Calculated properties

When CoHfGe$_2$ in P4/nmm, no. 129 (+3% isotropic strain within the (110) plane) is calculated with r²SCAN, the strain along the (110) plane normal is -1.429 %. We ran GGA-PBEsol on Cu$_4$KS$_3$ in P4/mmm, no. 123 and found that its phonon contribution to the basal-plane electrical resistivity at 300 K is 45.62 micro-ohm cm, its phonon contribution to the c-axis resistivity at 300 K is 262.8 micro-ohm cm, its λ is 0.247 and its 300 K electron mean free path is 4.829 nm. Experimentally, Cu4KS3 (P4/mmm) has a resistivity of 120 μΩ cm (single crystal, in the basal plane, 295 K, dc four-probe) and a resistivity of 250 μΩ cm (298 K). When AlCuNi in Imma, no. 74 is calculated with HSE, the lowest zone-center optical phonon frequency (negative if imaginary) is -118.8 1/cm. When AlSc$_2$F$_9$ in P$\bar{3}$m1, no. 164 (-0.8% isotropic strain within the (0001) plane) is calculated with r2SCAN+D3(BJ)-ATM, the lowest zone-center optical phonon frequency (negative if imaginary) is 38.23 1/cm, the direction-averaged optical dielectric constant is 2.048, the orientationally averaged refractive index in the long-wavelength limit is 1.431 and the extraordinary minus ordinary refractive index is 0.008. When Cu2HgGeS2Te2 in Fmm2 is calculated with HSE (remark: doubtful), the computed band gap is 0.64 eV. We ran r²SCAN on ordered In$_{0.5}$Ga$_{0.5}$As$_{0.75}$Sb$_{0.25}$ in P3m1, no. 156 (at 1 GPa) (remark: without LO-TO splitting) and found that its highest optical phonon frequency at Γ is 255 1/cm. When SnPSe in Immm, no. 71 is calculated with optPBE-vdW, the atomic volume is 29.5 A^3/atom. We ran MGGAC on CaSrSF$_2$ in I4mm, no. 107 (1:1 superlattice) and found that its computed band gap is 4.28 eV. We ran HSE on Al$_8$NiSc$_2$ in P4/mmm, no. 123 and found that its formation enthalpy is -0.52 eV per atom. We ran r²SCAN on ordered Ag$_2$ZnIn$_{0.5}$Ga$_{0.5}$ in Cmmm, no. 65 and found that its formation enthalpy is 0.03 eV per atom. We ran r²SCAN on Ga$_3$NiSc$_3$Ge$_2$ in P$\bar{6}$2m, no. 189 and found that its room-temperature resistivity is 42.6 micro-ohm cm. We ran GGA-PBEsol on In$_2$LiSbTe$_2$ in I$\bar{4}$m2, no. 119 (-0.75% isotropic strain within the (110) plane) and found that its lowest zone-center optical phonon frequency (negative if imaginary) is 35.24 1/cm.